| Crystal | Symmetry | System | Method | Average volume per atom [Å^3/atom] | experiment |
|---|---|---|---|---|---|
| AsSc4Te3 | Cmmm, #65 | - | r²SCAN | 24 | - |
| Cd3SSb2 | P-6m2, #187 | - | rev-vdW-DF2 | 31 | - |
| InZr3N5 | Pbam | - | r²SCAN | 12 | - |
| Ir2O6W | P4_2/mnm, #136 | - | HSEsol | 11 | - |
| Sn2TaO6 | P-31c | - | r2SCAN+rVV10 | 13 | - |
| AsSbZr | Pnnm, #58 | - | r2SCAN+rVV10 | 22 | - |
| C14Ca5Fe4MgO40 | P-1, #2 | - | r2SCAN+U | 12 | - |
| rhombohedral K2O3Sn2 | R-3m, #166 | - | r²SCAN | 21 | volume 21.28 Å³/atom (diffraction) |
| BiIrO5Y | P-1, #2 | - | r2SCAN+rVV10 | 13 | - |
| TaNb5WBi | Pmm2 | - | r²SCAN | 18 | - |
| InV3 | Pm-3n, #223 | - | PBEsol | 15 | - |
| ilmenite-type CuVO3 | R-3 | - | r²SCAN | 10 | - |
| FLuMoO4 | P2_1/c, #14 | - | HSE06 | 14 | - |
| O6TiY3 | Ia-3, #206 | - | r2SCAN+U | 14 | - |
| CaCoMgS4Sn | Cmc2_1, #36 | - | r²SCAN | 21 | - |
| CuMo2Pd | P2_1, #4 | spin polarisation off | r²SCAN | 14 | - |
| Mo2N4Zr | Pmmn, #59 | - | r²SCAN | 11 | - |
| IrSbTe4 | P2_1/m, #11 | - | r2SCAN+rVV10 | 31 | - |
| Cs2F3Mo3NaO9 | R3, #146 | - | r2SCAN+rVV10 | 16 | - |
| Cu2SiO4 | P42/nnm | - | r2SCAN+U | 11 | - |
| Al2BeP4Si | I-4, #82 | - | r²SCAN | 19 | - |
| O4OsRb | I4_1/amd, #141 | - | r²SCAN | 19 | - |
| Be15Cu2Nb2 | R-3m, #166 | - | r²SCAN | 9 | - |
| BInS3 | P-1, #2 | - | r2SCAN+rVV10 | 20 | - |
| Ga3HgLiSb4 | P-43m, #215 | - | r2SCAN+rVV10 | 27 | - |
| Al3C2Zr5 | Cmcm, #63 | - | r²SCAN | 17 | - |
| ordered NiSb0.25As0.75 | Cmcm, #63 | - | PBEsol | 15 | - |
| In2Mn2O7 | Fd-3m, #227 | - | r²SCAN | 10 | - |
| C5Co2Ta5 | I4/mmm, #139 | - | r²SCAN | 11 | - |
| BiGeSe4 | P2_1/c, #14 | - | r2SCAN+rVV10 | 28 | - |
| BiGa3O6 | Cmc21 | - | r2SCAN+rVV10 | 13 | - |
| BCLi | P-6m2, #187 | - | r²SCAN | 8 | - |